We ran PBE on Nb3TiO8 in Cmmm (-4.5% uniaxial strain along [010]) and found that its volume is 11.4 Å³ per atom. We ran r2SCAN on rock salt cesium iodide (+1.5% (001) biaxial strain) and found that its volume is 60.7 Å³ per atom. Experiment gives unstrained CsI (Pm-3m) a volume of 47.62 Å³/atom (diffraction). When In2PAs in P-4m2, tetragonal (uniaxial strain ε = +1% along [001]) is calculated with GFN1-xTB (tight binding), the volume is 27.3 Å³ per atom. When Fe2CoNi in P4/mmm (-0.5% biaxial strain in the (001) plane) is calculated with MACE-MPA-0 (machine-learned potential), the volume is 11.7 Å³ per atom. We ran MACE-MPA-0 (machine-learned potential) on VWO5 in Pmn2_1, orthorhombic (external pressure of 6 GPa) and found that its volume is 13.0 Å³ per atom. We ran PET-MAD-S 1.6 (machine-learned potential) on Ta4WVC6 in P3m1, trigonal (-3.6% (0001) biaxial strain) and found that its volume is 10.2 Å³ per atom. When BaPbZr2O6 in Pmm2 (+3% biaxial strain in the (010) plane) is calculated with PET-OMat-S+D3(BJ) (machine-learned potential), the volume is 15.4 Å³ per atom. When Ca3Zn2O5 in R-3m, rhombohedral is calculated with rigid-ion Morse (force field), the volume is 11.7 Å³ per atom. We ran PBE on HfNbMo2C2 in P3m1, trigonal and found that its volume is 13.8 Å³ per atom. When Cd2ZnS2Se in I-4m2, tetragonal is calculated with PBEsol, the volume is 23.8 Å³ per atom. When In2Ga2P3Sb in Amm2, orthorhombic (uniaxial strain ε = -0.8% along [100]) is calculated with PBE, the volume is 25.8 Å³ per atom. When CdMn3Te4 in R3m, rhombohedral (+1.6% (0001) biaxial strain) is calculated with SevenNet-0 (machine-learned potential), the volume is 33.7 Å³ per atom.